Simulation summary

We ran DFT-LDA on orthorhombic In3As2Sb (space group Immm) ((001) biaxial strain, ε = +1%) and found that its D(E) averaged from about 0.2 eV below to about 0.2 eV above EF is 0.544 states/eV per atom, its strain energy is 1.295 meV atom⁻¹ and its average in-plane stress (tensile positive) is 0.869 GPa.
We ran r2SCAN meta-GGA on monoclinic WAsS5 (space group C2/c) and found that its average distance from the As site to its 4 nearest neighbors is 2.221 Å.
When Zr2SnC MAX phase (space group P63/mmc) is calculated with AM05, the D(E) averaged from about 0.2 eV below to about 0.2 eV above EF is 0.403 states/eV per atom.
When orthorhombic CdHgSSe (space group Ima2) is calculated with revTPSS (remark: doubtful: it includes the strain energy of another functional's geometry), the ΔEf is -0.33 eV per atom.
We ran GGA-PBEsol on tetragonal CrFe5Si2 (space group I4/mmm) (remark: doubtful) and found that its magnetization M is 0.35 μB/atom.
When monoclinic Ag2GeS3 (space group Cc) is calculated with HSE06 hybrid DFT, the theoretical direct gap Eg,dir is 1.582 eV. In experiments on Ag2GeS3 (Cmc21), the smallest direct gap is 2.13 eV (powder, UV-vis diffuse reflectance).
We ran HSEsol on rhombohedral CsMoBr6 (space group R-3m) and found that its maximum spin magnetic moment on a single atom is 0.917 μB.
We ran OFR2 on L11 PtCu ((10-10) biaxial strain, ε = -0.8%) and found that its average volume per atom is 13.3 Å3/atom.
When hexagonal InGeP (space group P6_3mc) ((11-20) biaxial strain, ε = -4.5%) is calculated with GGA-PBEsol (remark: doubtful), the lattice constant c is 10.42 Å and the maximum first-shell In–neighbour separation r_max is 3.131 Å.
When rhombohedral Cr6AgSe8 (space group R-3) (same cell size and shape as Mo6AgSe8) is calculated with OFR2, the D(E) averaged from about 0.4 eV below to about 0.4 eV above EF is 0.532 states/eV per atom.
When tetragonal Cs2RhCl2Br4 (space group I4/mmm) is calculated with GGA-PBEsol, the average volume per atom is 30.8 Å3/atom.
When tetragonal Cs2CrF5 (space group P4/mmm) is calculated with r2SCAN meta-GGA, the ΔEf is -3.14 eV per atom.
We ran MACE-MPA-0 (machine-learned potential) on tetragonal Sr2ZrPd3Sb4 (space group P-4m2) and found that its bulk modulus B is 69 GPa.
When D019 Mn3Ga (space group P63/mmc) is calculated with r2SCAN meta-GGA, the C13 is 13.09 GPa, the C33 is 151.1 GPa, the C44 is 66.48 GPa, the maximum spin magnetic moment on a single atom is 3.661 μB, the Poisson's ratio (Voigt–Reuss–Hill average) is 0.080 and the vL (polycrystal) is 4.479 km/s. Experiment gives it an ordered moment of 2.4 μB (D0_19, for Mn).
When hexagonal ScAuAl (space group P-62m) is calculated with GGA-PBEsol, the theoretical electronic band gap is 0.00 eV.
We ran rSCAN on rhombohedral Mg2HfBiO6 (space group R3) ((0001) biaxial strain, ε = -2.4%) and found that its D(E) averaged from about 0.2 eV below to about 0.2 eV above EF is 0.480 states/eV per atom.